Simulation summary

In1 Mn2 O6 Sc1 (No. 164), (0001) plane strained biaxially by -2.4%
functional: DFT-LDA
net magnetization: 0.74 μB per atom

K4 Mn2 O5 Rb2 (No. 136)
functional: r2SCAN meta-GGA
net magnetization: 0.00 μB per atom

Ca1 Mn2 O3 (No. 65), at the lattice parameters of SrMn2O3
functional: DFT (PBE)
net magnetization: 1.24 μB per atom

Dy1 Nb1 S4 (No. 119)
functional: DFT (PBEsol)
net magnetization: 0.84 μB per atom

Ca1 Mn1 S1 Se1 (No. 8), -1.6% strain applied along the [100] axis
functional: AM05
net magnetization: 0.00 μB per atom

Co1 Re2 Si1 (No. 216), at the lattice parameters of Mn2CoSi
functional: DFT (PBE)
net magnetization: 0.33 μB per atom

Ag1 Mn1 Na1 O2 (No. 66)
functional: r2SCAN meta-GGA
net magnetization: 0.00 μB per atom

Co1 F7 Hf1 Tl1 (No. 63)
functional: PBE+U
net magnetization: 0.30 μB per atom

Co1 Cu2 In6 Pd3 (No. 10)
functional: r2SCAN meta-GGA
net magnetization: 0.09 μB per atom

WCrTe4 (P-6m2)
functional: DFT-LDA
net magnetization: 0.30 μB per atom

Cr1 K1 Se2 (No. 160), at the lattice parameters of KTiSe2
functional: DFT (PBE)
net magnetization: 0.75 μB per atom
expt.: unstrained Cr1 K1 Se2 (R-3m): saturation moment per atom 0.6825 μB (in a saturating field, 2 K, vibrating-sample magnetometry)

MoAg6 (Fm-3m)
functional: WC
net magnetization: 0.57 μB per atom

lead iron tantalate (Pb2FeTaO6) (No. 123)
functional: DFT-LDA
remark: not the ground state
net magnetization: 0.35 μB per atom

Co1 Ni1 O2 (No. 166), (0001) plane strained biaxially by -2.4%
functional: DFT (PBE)
net magnetization: 0.25 μB per atom

Fe1 Mo1 (No. 67), -1% strain applied along the [100] axis
functional: DFT (PBEsol)
net magnetization: 1.05 μB per atom

Fe1 W1 (No. 65), (001) plane strained biaxially by -1.2%
functional: WC
net magnetization: 0.00 μB per atom

distrontium rhodate (Sr2RhO4) (No. 139)
functional: LDA+U
net magnetization: 0.05 μB per atom

iron monoantimonide (FeSb) (No. 194), ferromagnetic order
functional: DFT (PBEsol)
remark: doubtful
net magnetization: 0.62 μB per atom

Cr1 Cs1 P2 Se7 (No. 5), 1 GPa
functional: DFT (PBE)
net magnetization: 0.27 μB per atom

Co1 Pt1 Ru1 Ta1 (No. 99)
functional: DFT (PBE)
remark: doubtful
net magnetization: 0.04 μB per atom

Al1 Bi1 Fe2 O6 (No. 146), (0001) plane strained biaxially by -2.4%
functional: SCAN
net magnetization: 0.00 μB per atom

As1 Ba1 Cl1 Mn1 (No. 8), ε_biax = +3.6% in the (001) plane, all other strains zero
functional: rev-vdW-DF2
net magnetization: 0.00 μB per atom

manganese(II) chloride (MnCl2) (No. 137)
functional: PBE+D3(BJ)
remark: not the ground state
net magnetization: 1.67 μB per atom

L12 Ni3Pt (Pm-3m)
functional: r2SCAN+rVV10
net magnetization: 0.68 μB per atom
expt.: saturation moment per atom 0.38 μB (Cu3Au type (L1_2), ordered, annealed, ordered; extrapolated to 0 K)

O6 Ru1 Sn1 Sr2 (No. 87), +3% strain applied along the [110] axis
functional: DFT (PBEsol)
net magnetization: 0.20 μB per atom

hexagonal barium vanadium sulfide
functional: r2SCAN meta-GGA
net magnetization: 0.20 μB per atom

B12 Gd1 La1 (No. 225), +2% strain applied along the [110] axis
functional: DFT (PBEsol)
net magnetization: 0.48 μB per atom

Co1 Hf1 Si1 (No. 216)
functional: DFT-LDA
net magnetization: 0.16 μB per atom

CoNbO4 (C2/m)
functional: PBE+U
net magnetization: 0.00 μB per atom

ordered Sr1.5Ca0.5NiO3 (No. 8)
functional: r2SCAN meta-GGA
net magnetization: 0.00 μB per atom

Eu9 Pd1 W4 (No. 194)
functional: PBE+U
net magnetization: 5.03 μB per atom

L12 Pd3Fe (No. 221)
functional: LDA (VWN)
net magnetization: 1.07 μB per atom
expt.: saturation moment per atom 0.975 μB (Cu3Au type (L1_2))